DFT results

Crystal  Symmetry  Case  expt.  Method  Remark  V/N [A^3/atom]
scheelite-type BaMoO4  I41/a  at 3 GPa  BaMoO4 (I41/a) at ambient pressure: volume = 16.67 Å³/atom (298 K, diffraction)  DFT-PBEsol  -  15.6
GaAl2As3  I-4m2  -  -  optB88-vdW  -  23.7
Al3In  I4/mmm  -  -  DFT-r2SCAN  -  18.4
TiMoCu2  Pmmm  -  -  vdW-DF2  -  15.0
Ti2CuIn  I4/mmm  -  -  DFT-PBEsol  -  16.0
SnZrSe4  I-4  -  -  PET-OMAD-S (machine-learned potential)  -  30.3
wurtzite ZnO  P63mc  -1% uniaxial strain along [0001]  unstrained ZnO (P63mc): volume = 11.90 Å³/atom (293 K, diffraction)  DFT-PBEsol  -  11.8
cubic Li3Sb  -  uniaxially strained by -1.5% along [111]  unstrained Li3Sb (Fm-3m): volume = 17.75 Å³/atom (diffraction)  PBEsol+D3(BJ)  -  15.7
Ta3VC4  Cmmm  -  -  SevenNet-l3i5 (machine-learned potential)  -  10.8
Ti2CGe MAX phase  P63/mmc  -  -  DFT (LDA)  -  12.7
hcp Na  -  -  volume = 37.81 Å³/atom (5 K, diffraction)  DFT-PBEsol  doubtful  35.4
B6O  R-3m  -  volume = 7.37 Å³/atom (diffraction)  PET-OMAD-S (machine-learned potential)  -  7.3
rock-salt KCl  Fm-3m  at 2 GPa  KCl (Fm-3m) at ambient pressure: volume = 31.08 Å³/atom (298 K, diffraction)  r2SCAN+D3(BJ)  -  27.9
AgCl  P63mc  -  AgCl (Fm-3m): volume = 21.33 Å³/atom (diffraction)  DFT (LDA)  -  24.1
W4Ti  R-3m  -  -  DFT-PBEsol  -  15.6
Ge2STe  R3m  (0001) plane strained biaxially by +0.5%  -  rev-vdW-DF2  -  23.9
GaBPSb  P3m1  (0001) plane strained biaxially by +4.5%  -  MACE-MPA-0+D3(BJ) (machine-learned potential)  -  20.7
rock-salt BaS  -  (001) plane strained biaxially by +1%  unstrained BaS (Fm-3m): volume = 32.58 Å³/atom (diffraction)  PET-OMAD-S (machine-learned potential)  -  32.5
RuIrSi2  P4/mmm  -  -  SCAN  -  12.5
Zn4TeS3  P-43m  -  -  WC  -  21.8
rock-salt SnTe  -  -  volume = 31.45 Å³/atom (diffraction)  r2SCAN+SOC  -  32.3
C15 SrIr2  -  -  -  DFT-r2SCAN  -  19.1
TiHfCN  P3m1  -  -  MACE-MPA-0 (machine-learned potential)  -  11.1
Ca4SeO3  Pm-3m  -  -  PET-OMAD-S (machine-learned potential)  -  17.1
TaZn2  Fd-3m  -  -  PET-MAD-S 1.6 (machine-learned potential)  -  14.5
GaP  -  -  volume = 20.24 Å³/atom (diffraction)  DFT-PBE  -  20.9
rock-salt PbTe  -  -  volume = 33.73 Å³/atom (diffraction)  DFT-r2SCAN  -  34.7
face-centered cubic Pb  -  -  volume = 30.33 Å³/atom (diffraction)  EAM (force field)  -  30.3
GaBP2  R3m  (0001) plane strained biaxially by +1%  -  PET-MAD-S 1.6+D3(BJ) (machine-learned potential)  -  15.8
cubic Na3Sb  Fm-3m  -  Na3Sb (P63/mmc): volume = 29.48 Å³/atom (diffraction)  DFT-PBEsol  -  25.8
NbAlC  P4/nmm  -  -  DFT-PBEsol  -  13.1
half-Heusler ScNiSb  F-43m  -  -  AM05  -  18.3